CaIrPtO6 in P312 / DFT-HSE06 / theoretical band gap: 1.12 eV
NbVB8 in C2/m, under 6 GPa pressure / revTPSS / theoretical band gap: 0.00 eV
AlSbSiS in P3m1 / HSE06+D3(BJ) / theoretical band gap: 1.37 eV
tetragonal LaVO4 / DFT (LDA) / theoretical band gap: 3.05 eV; vs lab value: LaVO4 (monoclinic monazite, P21/c): band gap = 3.5 eV (powder)
cubic BaOsO3 / DFT-PBEsol / theoretical band gap: 0.00 eV; vs lab value: band gap = 0 eV (a metal, no gap)
ordered Ca2CuSb0.5As0.5Bi in Cm / DFT-r2SCAN / theoretical band gap: 0.00 eV
ordered TiPtGe0.5Si0.5 in R3m, -2.25% strain applied along the [0001] axis / TASK / theoretical band gap: 1.09 eV
Ba4SeSH4 in Cmmm / B1WC / theoretical band gap: 3.21 eV